{"compound": "CaMg2CdSe4", "space_group": "Fmmm", "method": "HSE06", "calculated bandgap energy [eV]": 2.0}
{"compound": "orthorhombic Cd3 Pb1 Se3 Te1", "space_group": "Pmm2, No. 25", "method": "r2SCAN", "calculated bandgap energy [eV]": 1.6}
{"compound": "In2AlP2As", "space_group": "Cm", "system": "on the lattice of In2GaP2As", "method": "PBEsol", "calculated bandgap energy [eV]": 0.9}
{"compound": "orthorhombic Au2 S1 Se2 Si1", "space_group": "Cmc21, No. 36", "method": "r²SCAN+rVV10", "calculated bandgap energy [eV]": 1.3}
{"compound": "monoclinic Nb2 S3 Se3 Ta1", "space_group": "Cm, No. 8", "method": "rev-vdW-DF2", "calculated bandgap energy [eV]": 0.0}
{"compound": "rhombohedral Be1 Cd6 Te7", "space_group": "R3m, No. 160", "method": "r2SCAN", "calculated bandgap energy [eV]": 1.3}
{"compound": "Ag", "space_group": "Fm-3m", "system": "-1.5% biaxial strain in the (110) plane", "method": "LDA", "calculated bandgap energy [eV]": 0.0, "experiment": "unstrained Ag (Fm-3m): band gap 0 eV (a metal, no gap)"}
{"compound": "MgCd2Zn2O5", "space_group": "P1", "system": "P1 order", "method": "HSE06", "calculated bandgap energy [eV]": 2.0}